DFT results

Calculations on ordered PbS₀.₅Se₀.₅ (R3̄m) (under 0.5 GPa pressure) with PBEsol (remark: doubtful: the gap is so narrow that the bands may be crossed or inverted) yield a calculated smallest direct gap of 0.148 eV. In the lab, PbS0.5Se0.5 (alloy, Fm-3m) at ambient pressure shows a band gap of 0.33 eV (300 K).
Calculations on Al₃PAs₂ (Cmc2₁) with PBEsol+D3 yield a calculated smallest direct gap of 1.917 eV.
Calculations on a 2D sheet of ordered Hf₀.₅Zr₀.₅Se₂ (uniaxially strained in-plane by -2.4%, normal to a shortest lattice vector) with PBEsol (remark: doubtful: the gap is so narrow that the bands may be crossed or inverted) yield a calculated smallest direct gap of 0.163 eV.
Calculations on Y2Sc2InN5 (R3m) (+1.5% biaxial strain in the (0001) plane) with PBEsol yield a calculated smallest direct gap of 1.240 eV.